| Compound | Symmetry | Case | Method | Remark | Result | experimental value |
|---|---|---|---|---|---|---|
| Rh2PdZn3 | #123 | -0.5% biaxial strain in the (100) plane | PET-OMat-S (machine-learned potential) | - | lowest zone-center optical phonon frequency (negative if imaginary) 98.82 cm-1 | - |
| Ga3AlN2P2 | #160 | - | PBEsol | - | elastic stiffness c33 254.8 GPa; elastic stiffness c44 52.40 GPa; Poisson's ratio ν_H in the Hill approximation 0.291; empirical Vickers hardness estimate 8.107 GPa; longitudinal wave velocity of the polycrystalline aggregate 6.461 km/s; polycrystalline shear wave velocity 3.506 km/s | - |
| La3CuGe3 | Imm2 | -3% biaxial strain in the (001) plane | HSE06 | - | electronic DOS in a window of about ±0.2 eV centered on the Fermi energy 0.617 states/eV per atom; E_strain 20.48 meV atom⁻¹; half-trace of the in-plane stress tensor (compression negative) -4.726 GPa | - |
| Rb2SBr4 | #139 | - | LDA | - | Debye temperature (elastic) 159.2 K | - |
| rutile SnO2 | P42/mnm | +3.6% shear strain between [001] and [110] | HSE06 | - | theoretical bandgap 2.91 eV | unstrained SnO2 (rutile, P42/mnm): band gap 3.8 eV (powder, UV-vis-NIR diffuse reflectance) |
| Zr6CuIn | #200 | - | WC | - | electronic DOS in a window of about ±0.2 eV centered on the Fermi energy 0.927 states/eV per atom | - |
| Na2GeClBr3 | #71 | - | r²SCAN | - | hole eff. mass (directional harmonic avg.) 0.155 m₀ | - |
| Y3CuZn2 | P4/mmm | - | MACE-MPA-0 (machine-learned potential) | - | bulk modulus B 62 GPa | - |
| NiRhF6 | #148 | +1.2% biaxial strain in the (0001) plane | HSE06 | - | theoretical bandgap 2.03 eV | - |
| VRu3O8 | #71 | - | HSE12s+SOC | - | theoretical bandgap 0.00 eV | - |
| PtInSi | F-43m | - | r²SCAN | - | electronic DOS in a window of about ±0.2 eV centered on the Fermi energy 0.335 states/eV per atom; mean Fermi velocity ⟨v_F⟩ 9.566 10⁵ m/s; direction-averaged Drude plasma frequency 6.841 eV; direction-averaged ρλ 11.30 10⁻¹⁶ Ω m² | - |
| ZrTiW4Mo6 | #12 | - | r²SCAN | - | calculated density 12.45 g/cm^3; average nearest-neighbour interatomic distance 2.721 Å; a-axis length 9.033 Å; lattice parameter b 6.346 Å; unit-cell edge length c 7.119 Å; β (conventional cell) 108.5 deg | - |
| Al3SbAs2 | I-4m2 | - | r²SCAN | - | mean atomic volume 25.0 Å³/atom | - |
| CaSc2Pd3 | #123 | on the lattice of CaSc2Ni3 | HSE06 | without LO-TO splitting | highest phonon wavenumber at q = 0 (without LO–TO splitting) 273 cm-1 | - |
| Cd4Zn3S5Te2 | #160 | -0.5% biaxial strain in the (0001) plane | Stillinger-Weber (force field) | - | E_strain 0.611 meV atom⁻¹; half-trace of the in-plane stress tensor (compression negative) -0.796 GPa | - |
| Cs3In2I5 | C2/m | - | HSEsol | - | theoretical lowest direct bandgap 3.301 eV | - |
| MgTiCu2 | #123 | - | PET-OMat-S (machine-learned potential) | - | formation energy -0.09 eV/atom | - |
| Cu2CdSiTeS3 | Cm | - | r²SCAN | - | formation energy -0.52 eV/atom | - |
| In2GaAlP4 | #6 | -3% uniaxial strain along [010], other dimensions held | SCAN+rVV10 | - | E_strain 10.54 meV atom⁻¹; uniaxial stress (tension positive) -4.937 GPa | - |
| Zr3Pt2RhZn3 | P-62m | - | PBEsol | - | formation energy -0.76 eV/atom | - |
| Sr4SnP | #123 | - | PET-MAD-S 1.6 (machine-learned potential) | - | mean atomic volume 36.9 Å³/atom | - |
| InGaAsP | #115 | -1.5% uniaxial strain along [001] | r²SCAN | without LO-TO splitting | highest phonon wavenumber at q = 0 (without LO–TO splitting) 347 cm-1 | - |
| titanium monosilicide | #123 | on the lattice of TiAl | HSE06 | - | lowest zone-center optical phonon frequency (negative if imaginary) 145.7 cm-1 | - |
| TiV2S4Se2 | #164 | - | vdW-DF-cx | doubtful: it includes the strain energy of another functional's geometry | formation energy -1.21 eV/atom | - |